Simulation summary

Ce3TiSb5 [No. 193], In(Sb) center (8-fold site), 1 in 20 / PBEsol / substitution energy 0.81 eV
α-PbBiVO5, Bi(V) (q = 0) center, 32-atom cell / r²SCAN / mean outward NN displacement Δr around the defect 0.267 Å / largest displacement magnitude among host-lattice atoms 0.409 Å
HgSnAs2 [I-42d], In substituting for Sn, 1 in 8 / r²SCAN / substitution energy -0.04 eV
Cu2CdSnSe3Te [Cm], Ni substituting for Cu, 25% Ni / PBEsol (remark: doubtful) / total magnetic moment per cell 0.491 μB / maximum local spin moment 0.315 μB
Nb2CuSi2(100) surface [No. 71], 7.3 Å film / HSE06 / calculated band gap 0.00 eV
ordered Rb0.2K0.8F(110) surface [No. 12], 10.8 Å film / PBEsol / surface energy per unit area 0.47 J/m²
KYSiS4 [No. 4], Bi(Si) center, 1 in 4 / DD-RSH-CAM / calculated highest occupied to lowest unoccupied eigenvalue gap 1.888 eV / total magnetic moment per cell 1 μB / maximum local spin moment 0.338 μB
Sr2AgAl [P21/m] / r²SCAN / density of states N(E) averaged over approximately EF ± 0.2 eV 0.612 states/eV per atom
Si3Ge2Sn [No. 6], Vac(Ge) (q = 0) center (next to 1 Si and 3 Sn), 24-atom cell / r2SCAN+SOC / calculated highest occupied to lowest unoccupied eigenvalue gap 0.000 eV
RuIrO4(110) surface [No. 109], 8.9 Å film / LDA / calculated band gap 0.00 eV
2H-BaNiO3 [P63/mmc] / LDA+U / cell volume per atom 12.6 Å3/atom; vs observed: volume = 13.20 Å³/atom (diffraction)
ordered Cd0.5Hg0.5Se(010) surface [No. 8], 4.3 Å film / HISS / EA 3.75 eV
V3Mo5 [No. 123], Ti(V) center (site 2 of 2), 16.7% Ti / mBEEF / density of states N(E) averaged over approximately EF ± 0.4 eV 0.683 states/eV per atom
Nb4MoS10 [No. 160], Vac(Nb) (q = 0) center (site 4 of 4), 45-atom cell / rVV10 / density of states N(E) averaged over approximately EF ± 0.4 eV 0.502 states/eV per atom
CaCuAs [No. 157] / HSE06 / calculated widest gap in the density of states around EF 0.235 eV / calculated highest occupied to lowest unoccupied eigenvalue gap 0.235 eV
BaNb2O6 [No. 12], Cu(i) (q = 0) center, 27-atom cell / r²SCAN / largest displacement magnitude among host-lattice atoms 0.661 Å